## GeSiO4 [Cmmm]
DFT (LDA) results
theoretical smallest direct gap: 2.532 eV

## (11-20) GaLiAsI surface [R3m], film thickness 10.4 Å
DFT-PBE results
ionization potential: 5.0 eV

## (001) beryllia surface [P42/mnm], film thickness 6.7 Å
DFT-PBEsol results
mean distance to the nearest neighbour: 1.580 Å
distance between the film's outermost nuclei: 5.345 Å
shortest distance between two atoms: 1.558 Å

## AlFeF5 [Immm]
DFT-PBE results
lattice constant a: 3.610 Å
lattice constant b: 6.306 Å
lattice constant c: 7.521 Å
density: 3.450 g/cm³
mean distance to the nearest neighbour: 1.838 Å
mean distance from Al to its 6 nearest neighbours: 1.821 Å
lab value: a = 3.557, b = 6.203, c = 7.429 Å (diffraction, on the paper's own axes)

## Ta2CN [P3m1], (11-20) surface, 4.8 Å film
DFT (LDA) results
density of states within about 0.2 eV of the Fermi level: 0.395 states/eV per atom

## 1T-hafnium disulphide [P-3m1], 2D slab, 4 ML
r2SCAN+D3(BJ) results
electron affinity: 5.1 eV

## (100) GdFeO3-type TiYO3 surface, film thickness 11.4 Å
DFT-PBEsol results
work function: 3.0 eV

## lead(II) sulfide [P63mc], point defect Sb_S, sublattice concentration 1/18
DFT-HSE06 results
remark: doubtful: the step to a band edge, which was taken from another method's bands, may not hold here
theoretical gap between filled and empty levels: 0.000 eV

## CoNaF4 [Cmmm]
PBEsol+U results
bulk modulus: 52 GPa

## In2GaAs2Sb [Imm2], (010) surface, 6.5 Å film
PBEsol+D3(BJ) results
theoretical smallest direct gap: 0.722 eV

## CrMo2Ta3N6 [P3m1]
rVV10 results
density of states within about 0.4 eV of the Fermi level: 0.475 states/eV per atom

## ordered Cd0.5Mg0.25Zn0.25S0.75Te0.25 [Pm], neutral point defect Cd_Zn, 32-atom simulation cell, with respect to the elemental phases
PBEsol+D3(BJ) results
remark: doubtful: it includes the strain energy of another functional's geometry
formation energy: 0.1 eV

## AgLiCl2 [R3m], point defect Mg_Ag, with 25% magnesium
DFT-PBE results
remark: doubtful: the moment doesn't fit the electron count, so bands are partly filled on this k-mesh
net spin moment of the cell: 0.522 μB
largest spin moment on one atom: 0.105 μB

## Pd3PtTe4Se4 [P3m1], point defect Cl_Se (site 2 of 4), sublattice concentration 1/12
DFT-PBE results
lattice constant a: 3.949 Å
lattice constant c: 20.45 Å
mean distance from the doped site to its 3 nearest neighbours: 2.717 Å
change in volume per atom: 0.716 %

## ZrSnS4 [Imma]
DFT-PBEsol results
hole mass (harmonic mean over directions): 0.633 m_e

## bismuth(III) telluride, point defect Sb_Te (6-fold site) in a sheet, sublattice concentration 1/21
DFT-HSE06 results
electron affinity: 5.4 eV